Simulation summary

DFT (PBE) gives orthorhombic SrHfO3 (strontium hafnate) [Cmcm, no. 63] (under uniaxial strain of +1% in the [100] direction, other dimensions fixed) (remark: doubtful) a hole eff. mass (directional harmonic avg.) of 1.814 mₑ.

DFT (PBEsol) predicts that monoclinic In5Sn [C2/m, no. 12] (+1.5% biaxial strain parallel to (010)) has a length of lattice vector a of 16.95 Å, a unit cell dimension b of 3.351 Å, a cell length c of 5.667 Å, a volumetric mass density of 7.378 g/cm³, a mean nearest-neighbour distance of 3.281 Å and a distance from indium to the closest atom in its first coordination shell of 3.280 Å.

GFN1-xTB (tight binding) gives trigonal SiGe [P3m1, no. 156] an average volume per atom of 23.1 Å^3/atom.

DFT (PBE) gives tetragonal MgAg5Cd4 [P4/mmm, no. 123] (-1% biaxial strain parallel to (110)) a D(E) averaged from about 0.2 eV below to about 0.2 eV above EF of 0.248 states/eV per atom.

rev-vdW-DF2 predicts that hexagonal MoVP2I2 [P-6m2, no. 187] (0.5 GPa) has a D(E) averaged from about 0.2 eV below to about 0.2 eV above EF of 0.910 states/eV per atom, a spin polarization ratio near the Fermi energy of 55.09 % and a largest on-site spin moment of 1.471 μB.

DFT (PBEsol) predicts that rhombohedral Li8WO6 [R-3, no. 148] has an average volume per atom of 8.5 Å^3/atom.

DFT (PBEsol) gives rhombohedral CuSiO3 (copper metasilicate) [R32, no. 155] (remark: doubtful) a largest on-site spin moment of 0.598 μB.

DFT (PBEsol) gives orthorhombic Mg7ZnSe8 [Cmmm, no. 65] (remark: doubtful) a ⟨ε∞⟩ of 7.284 and a static refractive index n(0) averaged over directions of 2.699.

DFT-LDA predicts that AgCd [Pm-3m] has a volumetric mass density of 10.43 g/cm³, a mean nearest-neighbour distance of 2.835 Å, a length of lattice vector a of 3.274 Å and a mean bond length between the Ag site and its 8 nearest neighbours of 2.835 Å. Measurements on it find a = 3.33 Å (β', B2, phase below 210 °C).

rSCAN gives orthorhombic SnSi3O8 [Fmm2, no. 42] (remark: doubtful: it includes the strain energy of another functional's geometry) a formation energy per atom of -2.52 eV atom⁻¹.

DFT (PBEsol) gives Mg3InGaO6 [R3m] (-3% uniaxial strain along [0001]) a calculated lowest direct band-gap energy E_dir of 2.157 eV.

PBE0@PBE predicts that monoclinic Bi2TaNbO8 [Pm, no. 6] (+1.5% uniaxial strain parallel to [100]) has a calculated lowest direct band-gap energy E_dir of 4.801 eV.

DFT-LDA gives cubic Co2FeSi [Fm-3m, no. 225] an average vF of 2.195 10⁵ m/s and a largest on-site spin moment of 2.503 μB. When it is measured, the ordered moment is 2.6 μB (L2_1 full Heusler, for Fe, 300 K, XMCD at L2).

MACE-MPA-0+D3(BJ) (machine-learned potential) predicts that trigonal HfTiSn3S5Se5 [P3m1, no. 156] (-2.25% biaxial strain parallel to (0001)) has an average volume per atom of 22.1 Å^3/atom.

PET-OMat-S (machine-learned potential) gives orthorhombic CdHgSeTe [Pmm2, no. 25] (-1% biaxial strain parallel to (001)) an average volume per atom of 33.2 Å^3/atom.

DFT (r2SCAN) gives trigonal LuInGa2O6 [P-3m1, no. 164] a hole eff. mass (directional harmonic avg.) of 2.513 mₑ, a Hill-averaged shear modulus GH of 83.41 GPa, a VRH-averaged elastic modulus E of 218.9 GPa, a c11 of 288.3 GPa and a c12 of 145.2 GPa.

PBE+D4 gives tetragonal Li4NaF5 [I4/mmm, no. 139] (remark: doubtful) a hole eff. mass (directional harmonic avg.) of 2.342 mₑ.

DFT (PBEsol) predicts that orthorhombic HfPtS2Se2 [Imm2, no. 44] has a formation energy per atom of -0.90 eV atom⁻¹.

DFT-LDA gives rhombohedral TiFeI6 [R3, no. 146] a largest on-site spin moment of 3.356 μB.

DFT (PBE) gives tetragonal TiZrO4 [P-4m2, no. 115] a formation energy per atom of -3.12 eV atom⁻¹. Experiment gives TiZrO4 (alloy, Pbcn) a formation enthalpy of -2024 kJ/mol (298.15 K, oxide-melt solution calorimetry).

DFT (PBE) gives bcc iridium a magnetic moment per atom of 0.59 μ_B/atom.

DFT (PBE) predicts that cubic BeLaMn12 [Fm-3c, no. 226] has a length of lattice vector a of 11.13 Å.

PBE0@PBE predicts that orthorhombic Sn3SiO8 [Cmmm, no. 65] has a calculated lowest direct band-gap energy E_dir of 3.461 eV.

revPBE+D3 gives trigonal Sn3S4Se2 [P-3m1, no. 164] a calculated lowest direct band-gap energy E_dir of 1.246 eV.

SevenNet-l3i5 (machine-learned potential) gives tetragonal TiTaC2 [P4/mmm, no. 123] a c44 of 150.6 GPa, a VRH Poisson's ratio of 0.233, a longitudinal wave speed cL in a polycrystal of 7.469 km/s, an aggregate shear-wave velocity VS of 4.405 km/s and a Debye temperature from elastic wave velocities of 658.2 K.

WC predicts that cubic Cs2PdF6 [Fm-3m, no. 225] (+2% uniaxial strain parallel to [111]) has an energy difference ΔE with respect to the unstrained lattice of 0.517 meV atom⁻¹ and a uniaxial stress (tension positive) of 0.382 GPa.

vdW-DF-cx predicts that MgHgSe2 [P3m1] (-0.75% uniaxial strain along [1-100]) (remark: without LO-TO splitting) has a top zone-centre optical mode of 272 cm^-1.

r²SCAN+D4 predicts that tetragonal Mg5S2SeTe2 [I-4m2, no. 119] has a calculated lowest direct band-gap energy E_dir of 2.474 eV.

DFT (PBEsol) predicts that an ultrathin sheet of InGaSe2 (uniaxially strained by +2% along a shortest lattice vector, transverse dimensions unchanged) (remark: doubtful) has an electron affinity χ of 4.56 eV.

r²SCAN+rVV10 predicts that Ba2LaCu3O7 [Pmmm] (remark: doubtful) has a D(E) averaged from about 0.4 eV below to about 0.4 eV above EF of 0.314 states/eV per atom.

DFT (PBEsol) predicts that orthorhombic LiInHf2O6 [Pmm2, no. 25] (remark: doubtful) has a hole eff. mass (directional harmonic avg.) of 3.617 mₑ.

PET-OMAD-S (machine-learned potential) gives tetragonal Co2NiSi6 [I4/mmm, no. 139] (-1% uniaxial strain parallel to [110]) an average volume per atom of 12.6 Å^3/atom.